Calculated properties

## In3Ga4AlAs8 (space group Pm)
PET-OMat-S (machine-learned potential) results
volume: 25.9 Å³/atom

## orthorhombic In2 Te3 (space group Cmc2₁), +1% biaxial strain in the (001) plane
r²SCAN+D3(BJ) results
volume: 34.6 Å³/atom
expt.: unstrained In2 Te3 (F-43m): volume 35.18 Å³/atom (diffraction)

## MgAl2O4 spinel (space group Fd-3m)
HSE06 results
volume: 9.4 Å³/atom
expt.: volume 9.87 Å³/atom (diffraction)

## double perovskite LiLa₂NbO₆, +0.5% uniaxial strain along [001]
r2SCAN results
volume: 12.9 Å³/atom

## tetragonal Cu4 Ti3 (space group I4/mmm), +1.2% biaxial strain in the (001) plane
EAM (force field) results
volume: 14.5 Å³/atom
expt.: unstrained Cu4 Ti3 (I4/mmm): volume 13.86 Å³/atom (diffraction)

## LiAg2SbSe4 (space group P-42m)
r2SCAN results
volume: 34.7 Å³/atom

## tetragonal B1 Ni2 Rh4 Ti2 (space group I4/mmm), -1% uniaxial strain along [110]
HSE06 results
volume: 12.4 Å³/atom

## orthorhombic Ag3 Se4 Te1 (space group Imma)
r2SCAN results
volume: 22.0 Å³/atom

## tetragonal Cs1 In1 Se1 (space group P4/nmm)
SevenNet-0 (machine-learned potential) results
volume: 38.0 Å³/atom

## Co5Ti6 (space group Immm)
r2SCAN results
volume: 13.6 Å³/atom

## orthorhombic Ga1 Te2 Tl1 (space group Ama2)
PBEsol results
volume: 38.2 Å³/atom
expt.: Ga1 Te2 Tl1 (I4/mcm): volume 30.48 Å³/atom (diffraction)

## B2S2O9 (space group C2), at 6 GPa
PET-OMat-S+D3(BJ) (machine-learned potential) results
volume: 9.6 Å³/atom

## tetragonal Ba3 Ca1 Te4 (space group P4/mmm)
PET-OMat-S (machine-learned potential) results
volume: 41.9 Å³/atom

## Sc5Hf3C8 (space group R-3m)
HSE06 results
volume: 12.6 Å³/atom

## pyrite-type MgTe₂
LDA results
volume: 28.7 Å³/atom
expt.: volume 28.89 Å³/atom (diffraction)

## tetragonal Au2 La1 Li2 (space group I4/mmm), +0.8% biaxial strain in the (001) plane
r2SCAN results
volume: 21.3 Å³/atom

## monoclinic Co1 Fe1 Ge4 Y2 (space group C2), Amm2 order
PBEsol results
volume: 17.3 Å³/atom

## monoclinic Au2 K2 Te4 Zr1 (space group C2)
r2SCAN results
volume: 34.5 Å³/atom

## hexagonal-diamond Ge (space group P63/mmc), +3% biaxial strain in the (11-20) plane
MS-PBEl results
volume: 24.4 Å³/atom
expt.: unstrained Ge (Fd-3m): volume 22.63 Å³/atom (298 K, diffraction)

## Ru6PtNi2 (space group P-3m1), at 6 GPa
r2SCAN results
volume: 13.0 Å³/atom

## orthorhombic La1 O4 Ta1 (space group Pbca)
PBEsol results
volume: 13.6 Å³/atom
expt.: volume 13.66 Å³/atom (diffraction)

## rhombohedral Au4 Br8 Li3 Na1 (space group R3̄m)
vdW-DF2 results
volume: 30.4 Å³/atom

## triclinic CuWO₄
r2SCAN results
volume: 11.1 Å³/atom
expt.: volume 11.02 Å³/atom (diffraction)

## trigonal Cd2 Pb1 S3 (space group P3̄m1)
B3PW91 results
volume: 22.4 Å³/atom

## rhombohedral C6 Ge3 Pb1 (space group R3m)
r²SCAN+rVV10 results
volume: 12.0 Å³/atom

## hexagonal Al1 Ir1 Lu1 (space group P6̄2m), -3.6% biaxial strain in the (0001) plane
vdW-DF-C09 results
volume: 17.7 Å³/atom

## cubic Cs2 I6 Zr1 (space group Fm3̄m)
r2SCAN results
volume: 45.9 Å³/atom

## trigonal Cd4 Hg2 S3 Se3 (space group P3m1), at 1 GPa
Stillinger-Weber (force field) results
volume: 25.9 Å³/atom

## triclinic C₇H₉NO₂S (space group P1), at 2 GPa
SevenNet-0+D3(BJ) (machine-learned potential) results
volume: 8.3 Å³/atom
expt.: C7H9NO2S (P1) at ambient pressure: volume 10.14 Å³/atom (295 K, diffraction)

## rhombohedral Co2 Ni3 Pt2 (space group R3̄m), -3.6% uniaxial strain along [1-100]
r2SCAN results
volume: 12.2 Å³/atom

## rhombohedral Cd1 O3 Si1 (space group R3̄)
r2SCAN results
volume: 10.4 Å³/atom
expt.: Cd1 O3 Si1 (P21/c): volume 12.62 Å³/atom (293 K, diffraction)

## tetragonal Co3 Cr1 (space group I4/mmm), -1% biaxial strain in the (001) plane
SevenNet-0 (machine-learned potential) results
volume: 10.7 Å³/atom